Within QSGW, KMg4PAs2 [P4/mmm] (at 2 GPa) is found to have a calculated bandgap of 1.9 eV.
trigonal Ga2TeS [P-3m1, no. 164] (-0.8% axial strain in the [1-100] direction) was studied in rev-vdW-DF2, where its calculated bandgap equals 0.0 eV.
Within HSE06 hybrid DFT, trigonal Bi2ZnSr3O9 [P-3m1, no. 164] (remark: doubtful) is found to have a calculated bandgap of 0.3 eV.
tetragonal AuCuRb2Cl2Br4 [I4/mmm, no. 139] (at p = 0.5 GPa) was studied in HSE06 hybrid DFT (remark: doubtful: two programs disagree under PBEsol), where its calculated bandgap equals 1.1 eV.
tetragonal Mn2VGe [P4/mmm, no. 123] ((100) in-plane biaxial strain of +2.4%, no out-of-plane cell relaxation) was studied in LDA+SOC, where its calculated bandgap equals 0.0 eV.
Within HSE06+D3, triclinic C4H10N4S2 [P-1, no. 2] (at p = 4 GPa) is found to have a calculated bandgap of 4.4 eV.
Within LAK, tetragonal Cd4SiGe3N8 [P-4, no. 81] is found to have a calculated bandgap of 1.8 eV.
tetragonal GaIn4N5 [I4/m, no. 87] (+1.6% axial strain in the [100] direction) was studied in HSE06 hybrid DFT, where its calculated bandgap equals 1.2 eV. Experiment gives Ga0.2In0.8N (alloy, P63mc) a band gap of 0.98 eV (film, 10 K, photoluminescence).